PBE+D4 predicts that SbGaSe₂Te [R3m, no. 160] has a formation energy per atom of -0.29 eV per atom.
SevenNet-0 (machine-learned potential) gives In₂GaAl₃P₅N [P31m, no. 157] a formation energy per atom of -0.41 eV per atom.
As measured, ZnSnAs2 (I-42d) has a formation enthalpy of -58.6 kJ/mol, or -0.152 eV/atom. r2SCAN meta-GGA gives chalcopyrite zinc tin arsenide a formation energy per atom of -0.27 eV per atom.
PET-MAD-S 1.6 (machine-learned potential) gives Ga5As3Sb2 [Cm] a formation energy per atom of -0.34 eV per atom.
r2SCAN meta-GGA predicts that a 2D form of TaWTe₄ [Cm, no. 8] (1 layer thick) (remark: doubtful: it includes the strain energy of another functional's geometry) has a formation energy per atom of -0.19 eV per atom.
DFT-LDA predicts that a 2D form of manganese phosphorus triselenide [C2/m, no. 12] (1 layer thick) (remark: doubtful: it includes the strain energy of another functional's geometry) has a formation energy per atom of -0.15 eV per atom.
DFT (PBE) predicts that Sn3Si4Ge [R3] has a formation energy per atom of 0.28 eV per atom.
PET-OMat-S (machine-learned potential) gives Ga₂Al₄As₃Sb₃ [Pm, no. 6] a formation energy per atom of -0.25 eV per atom.
DFT (PBEsol) predicts that ZnGeHf₂O₆ [R3, no. 146] has a formation energy per atom of -2.58 eV per atom.
DFT (PBE) predicts that ordered PtSi₀.₂₅Ge₀.₇₅ [Pm, no. 6] (remark: doubtful: it includes the strain energy of another functional's geometry) has a formation energy per atom of -0.48 eV per atom.
DFT (PBEsol) predicts that Na₂MgCl₄ [Pbam, no. 55] has a formation energy per atom of -1.87 eV per atom.
SevenNet-l3i5 (machine-learned potential) gives In3Al2GaZn3O12 [Cm] a formation energy per atom of -1.91 eV per atom.
SevenNet-l3i5 (machine-learned potential) gives Ti₂TaNbO₈ [Pm, no. 6] a formation energy per atom of -2.79 eV per atom.
DFT (PBE) gives AgBiOTe [P4/nmm] (remark: doubtful: it includes the strain energy of another functional's geometry) a formation energy per atom of -0.53 eV per atom.
When RuTi (Pm-3m) is measured, the formation enthalpy is -154 kJ/mol (calorimetry). DFT (PBEsol) gives CsCl-type RuTi (remark: doubtful: it includes the strain energy of another functional's geometry) a formation energy per atom of -0.75 eV per atom.
DFT (PBEsol) predicts that Li₂H₄O₂BrCl [P2₁/m, no. 11] has a formation energy per atom of -1.40 eV per atom.
SevenNet-0 (machine-learned potential) gives MgPb [Pmma, no. 51] a formation energy per atom of -0.05 eV per atom.
As measured, SnO (P4/nmm) has a formation enthalpy of -286 kJ/mol (tetragonal). MACE-MPA-0 (machine-learned potential) gives tetragonal tin monoxide (remark: doubtful: it includes the strain energy of another functional's geometry) a formation energy per atom of -1.41 eV per atom.
DFT (PBE) gives SrPbTi2O6 [P4mm] a formation energy per atom of -2.74 eV per atom.
MACE-MPA-0 (machine-learned potential) gives LaScBiAlO6 [R3] a formation energy per atom of -2.81 eV per atom.
DFT (PBEsol) gives Li₂ZrSiO₅ [P4/nmm, no. 129] a formation energy per atom of -2.88 eV per atom.
PET-OMat-S (machine-learned potential) gives zinc blende cobalt mononitride a formation energy per atom of 0.05 eV per atom.
DFT (PBEsol) gives ScCuSi [P6̄2m, no. 189] a formation energy per atom of -0.73 eV per atom.
DFT (PBEsol) predicts that ordered HgTe₀.₇₅S₀.₂₅ [P4̄3m, no. 215] has a formation energy per atom of -0.13 eV per atom.
PBE+D3(BJ) gives WMo₂ReSe₈ [Imm2, no. 44] a formation energy per atom of -0.51 eV per atom.
DFT (PBE) gives NaMoO₂ [R3̄m, no. 166] (remark: doubtful: it includes the strain energy of another functional's geometry) a formation energy per atom of -1.61 eV per atom.
PET-MAD-S 1.6 (machine-learned potential) predicts that ordered InAs₀.₇₅Sb₀.₂₅ [Pmm2, no. 25] has a formation energy per atom of -0.33 eV per atom.
vdW-DF-cx gives LiPd₄AgAl₂ [R3̄m, no. 166] (remark: doubtful: it includes the strain energy of another functional's geometry) a formation energy per atom of -0.64 eV per atom.
PBE+D3(BJ) gives SbTaS₂Se₂ [P6̄m2, no. 187] a formation energy per atom of -0.39 eV per atom.
r2SCAN+rVV10 predicts that a 2D form of BiSbSeTe₂ [R3m, no. 160] (1 layer thick) (remark: doubtful: it includes the strain energy of another functional's geometry) has a formation energy per atom of -0.16 eV per atom.
In experiments on SnSe2 (P-3m1), the formation enthalpy is -124.7 kJ/mol, or -0.4308 eV/atom (298 K). SevenNet-0+D3(BJ) (machine-learned potential) gives 1T-SnSe2 [P-3m1] a formation energy per atom of -0.42 eV per atom.
MACE-MPA-0 (machine-learned potential) predicts that a 2D form of SnGe₂Bi₃Sb₃Se₁₂ has a formation energy per atom of -0.31 eV per atom.